Computed values

compound & space group & case & method & remark & result & measured \\
\hline
Ba2WTeO8 & I-4 & - & LAK & doubtful & hole effective mass mh* harmonically averaged over directions 3.803 m_0 & - \\
hafnium zirconium platinum phosphide HfZrPtP & P21/m & - & MS2 & - & D(E) averaged from about 0.2 eV below to about 0.2 eV above EF 0.451 states/eV per atom & - \\
titanium hafnium niobium oxide TiHf2NbO8 & Cmm2 & - & GGA-PBEsol & - & magnetization M 0.08 μ_B/atom & - \\
barium iron niobium oxide Ba2FeNbO6 & P4/mmm & +1.6% biaxial strain in the (110) plane & GGA-PBEsol & - & computed band gap 0.00 eV & - \\
beta-Fe2PO5 & - & - & MACE-MPA-0 (machine-learned potential) & - & volume 11.7 Å³ per atom & volume = 11.13 Å³/atom (17 K, diffraction) \\
α-cristobalite GeO2 & - & +2% biaxial strain in the (001) plane & GGA-PBE & - & computed Eg (direct) 3.067 eV & unstrained GeO2 (rutile, P42/mnm): band gap = 4.68 eV \\
scandium indium aluminum nitride ScIn2AlN4 & C2/m & - & revTPSS & - & hole effective mass mh* harmonically averaged over directions 0.458 m_0 & - \\
CdSiN2 & P3m1 & on the lattice of ZnSiN2 & B3LYP & - & computed band gap 1.87 eV & - \\
indium gallium aluminum antimonide In2GaAlSb4 & R3m & +3% biaxial strain in the (0001) plane, other dimensions held & GGA-PBE & doubtful: so small a gap may close between the k-points & computed band gap 0.04 eV & - \\
YLuGa2O6 & I-42m & at 7.5 GPa & PET-MAD-S 1.6 (machine-learned potential) & - & volume 10.4 Å³ per atom & - \\
scandium indium nitride ScInN2 & P3m1 & +0.75% biaxial strain in the (0001) plane & GGA-PBE & - & volume 15.5 Å³ per atom & - \\
intermetallic Hf4AgCu & C2/m & -2% uniaxial strain along [001] & GGA-PBEsol & - & maximum first-shell Cu–neighbour separation r_max 3.168 Å; average lateral strain 0.703 % & - \\
Ru2GeSi & P21 & - & PET-OMat-S (machine-learned potential) & without LO-TO splitting & ω_max(Γ) 410 cm⁻¹ & - \\
B2 RhAl & - & - & GGA-PBEsol & - & mean Fermi velocity ⟨vF⟩ 5.735 10⁵ m/s; Hill shear modulus 100.3 GPa; Young's modulus (Voigt–Reuss–Hill average) 260.2 GPa; elastic modulus C11 315.3 GPa; elastic modulus C12 162.3 GPa; elastic modulus C44 120.3 GPa & - \\
titanium iridium oxide TiIrO4 & Cmmm & - & MACE-MPA-0 (machine-learned potential) & - & bulk modulus B0 207 GPa & - \\
GeSnSSe3 & - & sheet, on the lattice of TiSnSSe3 & r²SCAN+SOC & - & computed band gap 0.31 eV & - \\
H4NF phase I & - & +1% biaxial strain in the (0001) plane & DFT-LDA & - & cell length a 4.385 Å; c-axis length 6.941 Å; volumetric mass density 1.064 g/cm³; nearest-neighbor distance averaged over all atoms 1.147 Å; shortest H–X distance (X in the first shell) 1.059 Å; maximum first-shell H–neighbour separation r_max 1.060 Å & unstrained H4NF (solid, P63mc): density = 1.009 g/cm³ (298 K, hexagonal); unstrained H4NF (wurtzite, P63mc): a = 4.439, c = 7.163 Å (X-ray diffraction) \\
potassium palladium chloride K2PdCl4 & P4/mmm & - & DFT-LDA & - & volume 25.6 Å³ per atom & volume = 28.77 Å³/atom (diffraction) \\
indium gallium telluride In3GaTe4 & P3m1 & - & MACE-MPA-0+D3(BJ) (machine-learned potential) & - & volume 33.8 Å³ per atom & - \\
manganese bismuth telluride MnBiTe3 & C2/m & - & GGA-PBE & - & largest atomic spin magnetic moment 3.046 Bohr magnetons & - \\
intermetallic TaAl2 & P6222 & - & r²SCAN+SOC & - & D(E) averaged from about 0.2 eV below to about 0.2 eV above EF 0.594 states/eV per atom & - \\
tin sulfide SnS2 & - & sheet, +1% uniaxial strain along a shortest lattice vector & GGA-PBEsol & - & elastic strain energy 0.685 meV/atom; 2D uniaxial stress σ (positive in tension) 0.681 N/m & - \\
manganese iron germanide MnFeGe2 & P21 & - & GGA-PBE & - & D(E) averaged from about 0.2 eV below to about 0.2 eV above EF 0.703 states/eV per atom; spin polarisation near the Fermi level -63.60 %; largest atomic spin magnetic moment 1.981 Bohr magnetons & - \\
Ru4GeSi3 & R3 & - & r2SCAN meta-GGA & doubtful: it includes the strain energy of another functional's geometry & formation energy per atom -0.54 eV per atom & - \\
Ti3N2O3 & Cmcm & - & PBE0 & - & computed band gap 3.48 eV & - \\
strontium ruthenium niobium oxide Sr2RuNbO6 & I4/m & -1.5% biaxial strain in the (001) plane & GGA-PBEsol & - & cell length a 5.492 Å; c-axis length 8.033 Å; volumetric mass density 6.376 g/cm³; nearest-neighbor distance averaged over all atoms 2.094 Å; shortest Sr–X distance (X in the first shell) 2.598 Å; maximum first-shell Sr–neighbour separation r_max 3.005 Å & - \\
indium gallium nitride InGa3N4 & Amm2 & -1.5% biaxial strain in the (010) plane, other dimensions held & GGA-PBE & - & electron effective mass m* 0.10 m_0 & - \\
scandium indium gallium nitride Sc2InGa2N5 & R3m & - & LAK & - & electron effective mass m* 0.54 m_0 & - \\
intermetallic MnFe2 & P-3m1 & - & MACE-MPA-0 (machine-learned potential) & - & softest optical mode frequency at q = 0 (negative if unstable) 124.1 cm⁻¹ & - \\
Na2Cu2SeTe & P4mm & - & GGA-PBEsol & - & hole effective mass mh* harmonically averaged over directions 0.190 m_0 & - \\
Pb4SSeTe2 & R3m & - & GGA-PBEsol & - & volume 32.6 Å³ per atom & - \\
M'-type YTaO4 & - & - & RPBE & doubtful: it includes the strain energy of another functional's geometry & energy relative to the P-4m2 phase -241.6 meV/atom & - \\